Simulation summary

crystal & symmetry & system & theory & remark & result & experiment \\
\hline
PbSn2MgS4 & P2/m & - & PET-OMAD-S (machine-learned potential) & - & volume 22.8 Å³/atom & - \\
Co$_{12}$Ti$_{3}$Ta & Immm & pressure: 3 GPa & r2SCAN & doubtful & magnetic moment 0.88 μB/atom & - \\
PdBaP & P6$_{3}$/mmc & - & PBEsol & - & density of states within about 0.2 eV of the Fermi level 0.638 states/eV per atom; shear modulus (Hill average) 30.59 GPa; Young's modulus (Hill average) 80.97 GPa; elastic constant C11 133.8 GPa; elastic constant C12 81.64 GPa; elastic constant C13 41.17 GPa & - \\
GaPd$_{3}$AuNi & P$\bar{6}$m2 & - & HSE06 & - & computed band gap 0.00 eV & - \\
SnIr & P2$_{1}$/c & - & r2SCAN & - & computed band gap 0.00 eV & - \\
Heusler Co$_{2}$MnSi & Fm$\bar{3}$m & - & TM & - & magnetic moment 1.25 μB/atom & saturation moment per atom 1.195 μB (single crystal, 5 K, SQUID magnetometry) \\
InScYN$_{3}$ & Imm2 & under uniaxial strain of -1.5% in the [001] direction & PET-OMat-S (machine-learned potential) & - & energy relative to the unstrained cell 2.542 meV/atom; uniaxial stress, positive in tension -4.164 GPa & - \\
InTi$_{8}$C$_{4}$ & I4/m & - & mBEEF & - & density of states within about 0.4 eV of the Fermi level 0.573 states/eV per atom & - \\
post-perovskite MgGeO3 & Cmcm & +2% biaxial strain in the (100) plane, other dimensions held & PET-OMAD-S (machine-learned potential) & - & energy relative to the unstrained cell 9.803 meV/atom; mean in-plane stress, positive in tension 8.096 GPa & - \\
Co$_{2}$Ru$_{2}$MoNb & Cm & -1.5% biaxial strain parallel to (001), zero out-of-plane strain & PBEsol & - & density of states within about 0.4 eV of the Fermi level 1.013 states/eV per atom; energy relative to the unstrained cell 13.05 meV/atom; mean in-plane stress, positive in tension -10.55 GPa & - \\
Au$_{4}$Pd$_{3}$Hf$_{2}$ & C2/m & - & LDA & doubtful: it includes the strain energy of another functional's geometry & formation energy -0.64 eV/atom & - \\
ZrW$_{3}$S$_{7}$Te & P3m1 & -0.8% (0001) biaxial strain & r2SCAN+D3(BJ) & - & lattice constant a 3.276 Å; lattice constant c 25.20 Å; density 7.054 g/cm³; mean distance to the nearest neighbour 2.468 Å; shortest distance from S to its first shell of neighbours 2.409 Å; longest distance from S to its first shell of neighbours 2.508 Å & - \\
CBrN & Pmmn & - & evGW@r2SCAN & - & computed smallest direct gap 9.759 eV & - \\
InRhIrTi & I$\bar{4}$m2 & - & OFR2 & - & density of states within about 0.2 eV of the Fermi level 0.300 states/eV per atom; mean Fermi velocity 6.243 10⁵ m/s & - \\
In$_{5}$Cu$_{2}$Ag & Cm & - & r2SCAN+SOC & doubtful: the k-mesh, or the interpolation on it, may be too coarse & density of states within about 0.2 eV of the Fermi level 0.315 states/eV per atom & - \\
Co3Al4 & I4/mmm & - & SOGGA & - & density of states within about 0.2 eV of the Fermi level 0.669 states/eV per atom; spin polarisation near the Fermi level -33.83 %; largest spin moment on one atom 1.001 μB & - \\